DFT results

With PET-OMAD-S (machine-learned potential), we obtain for ilmenite-type lithium niobate (P = 4 GPa) a V/N of 11 Å³ per atom. Measurements on LiNbO3 (R-3) at ambient pressure find a volume of 11.26 Å³/atom (diffraction).

Calculations on trigonal Sc$_2$NAs (space group #156) with GGA-PBEsol yield a V/N of 20 Å³ per atom.

With r2SCAN+rVV10, we obtain for rhombohedral NiO$_8$ICl (space group #146) a V/N of 14 Å³ per atom.

With r²SCAN, we obtain for zinc-blende ZnS (space group F-43m) a V/N of 20 Å³ per atom. In experiments on it, the volume is 20.51 Å³/atom (diffraction).

With LDA, we obtain for rhombohedral ordered Sn$_{0.2}$Si$_{0.8}$C (space group #160) a V/N of 11 Å³ per atom.

Calculations on ferroelectric orthorhombic zirconia (-1.2% strain applied along the [001] axis) with PET-OMAD-S (machine-learned potential) yield a V/N of 11 Å³ per atom. Experimentally, unstrained ZrO2 (Pca21) has a volume of 11.28 Å³/atom (diffraction).

Calculations on CaF2-type PtGa$_2$ (ε$_{biax}$ = +0.8% in the (001) plane) with SevenNet-0 (machine-learned potential) yield a V/N of 18 Å³ per atom. Experiment gives unstrained PtGa2 (Fm-3m) a volume of 17.21 Å³/atom (diffraction).

With LDA, we obtain for h-boron nitride (space group #194) a V/N of 9 Å³ per atom. In the lab, BN (P63/mmc) shows a volume of 9.04 Å³/atom (diffraction).

Calculations on cubic strontium hafnate (space group #221) with SevenNet-0 (machine-learned potential) yield a V/N of 14 Å³ per atom.

With GGA-PBEsol, we obtain for Ga3InAs4 (space group P3m1) a V/N of 24 Å³ per atom.

Calculations on orthorhombic Sc$_4$Mn$_2$Ni$_2$Ge$_3$ (space group #63) with GGA-PBE yield a V/N of 17 Å³ per atom.

Calculations on cubic NaCsGeCl$_6$ (space group #216) (ε$_{biax}$ = -0.8% in the (110) plane) with GGA-PBEsol yield a V/N of 29 Å³ per atom.

Calculations on Ga4SeS3 (space group P3m1) (at 1 GPa) with PET-OMat-S+D3(BJ) (machine-learned potential) yield a V/N of 22 Å³ per atom.

With GGA-PBEsol, we obtain for monoclinic Nb$_2$WMo$_2$ (space group #12) (-1.2% strain applied along the [010] axis) a V/N of 16 Å³ per atom.

Calculations on tetragonal strontium titanate (space group #140) with GGA-PBE yield a V/N of 12 Å³ per atom. In experiments on it, the volume is 11.84 Å³/atom (diffraction).

With GGA-PBEsol, we obtain for Pb3Ge5 (space group P3m1) a V/N of 29 Å³ per atom.